First-principles data

Within DD-r2SCANH with spin-orbit coupling, Ga₇AlP₈ in F-43m is found to have a calculated band-gap energy of 2.35 eV.
Within DD-RSH-CAM with spin-orbit coupling, Cd₂AuAlS₄ in Fmm2 is found to have a calculated band-gap energy of 2.90 eV.
AgIn₂AsSe₂ in I-4m2 was studied in HSE06+D3, where its calculated band-gap energy equals 0.64 eV.
Within HSE06 hybrid DFT, CaSiTeO₆ in P312 is found to have a calculated band-gap energy of 5.64 eV.
Within HSE06 hybrid DFT, Li₂SnTeO₆ in Pnn2 is found to have a calculated band-gap energy of 4.28 eV. When Li2SnTeO6 (Pnn2) is measured, the band gap is 4.0 eV.
Within HSE06 hybrid DFT, beryllium diphosphide in C2/c is found to have a calculated band-gap energy of 1.55 eV.
CaGa₂Si₂O₈ in C2/c was studied in HSE06 hybrid DFT, where its calculated band-gap energy equals 5.80 eV.
Within HSE06 hybrid DFT, Tm₄Zr₃O₁₂ in P-1 (remark: 4f levels left out) is found to have a calculated band-gap energy of 5.87 eV.
Within r2SCAN meta-GGA, SrLa₈Ir₅ in C2/m is found to have a calculated band-gap energy of 0.00 eV.
Fe₃Al₂Ge in P6₃/mmc was studied in r2SCAN meta-GGA, where its calculated band-gap energy equals 0.00 eV.
Sr₂VCl₆ in P321 was studied in HSE06 hybrid DFT, where its calculated band-gap energy equals 4.45 eV.
Within r2SCAN meta-GGA, cubic titanium carbide (nonmagnetic calculation) is found to have a calculated band-gap energy of 0.00 eV.
Within HSE06 hybrid DFT, ErAgTe2 in P-421m (remark: 4f levels left out) is found to have a calculated band-gap energy of 1.39 eV.
Bi₁₁Sc₁₂NbO₄₈ in C2 was studied in r2SCANh, where its calculated band-gap energy equals 2.61 eV.
Li3NbO4 in I-43m was studied in HSE06 hybrid DFT, where its calculated band-gap energy equals 5.65 eV.
Cu2ZnGeSe2S2 in C2 was studied in HSE06 hybrid DFT, where its calculated band-gap energy equals 1.22 eV. Experiment gives Cu2ZnGeSe2S2 (alloy, I-4) a band gap of 1.69 eV (film, external quantum efficiency edge).
ScNi2Sb2 in P4/nmm was studied in r2SCAN meta-GGA, where its calculated band-gap energy equals 0.00 eV.
Ca₃SeO₆ in R-3 was studied in HSE06 hybrid DFT, where its calculated band-gap energy equals 4.98 eV.
Fe₃Co₂ in I4/mmm was studied in r2SCAN meta-GGA, where its calculated band-gap energy equals 0.00 eV.
Within HSE06 hybrid DFT, ilmenite silver antimonate is found to have a calculated band-gap energy of 1.80 eV. Experimentally, it has a band gap of 2.5 eV (ilmenite, ceramic, 300 K, spectroscopic ellipsometry).
Within r2SCAN meta-GGA, pyrochlore Y₂V₂O₇ is found to have a calculated band-gap energy of 0.00 eV.
Within r2SCAN meta-GGA, Rb₂MgWO₂(PO₄)₂ in P1 is found to have a calculated band-gap energy of 3.51 eV.
Within DD-RSH-CAM with spin-orbit coupling, stannite CuZn₂GaSe₄ is found to have a calculated band-gap energy of 2.50 eV.
Within HSE06 hybrid DFT, SrSiN2 in P21/c is found to have a calculated band-gap energy of 4.19 eV. In experiments on it, the optical gap is 4.2 eV (roughly, at an unstated temperature).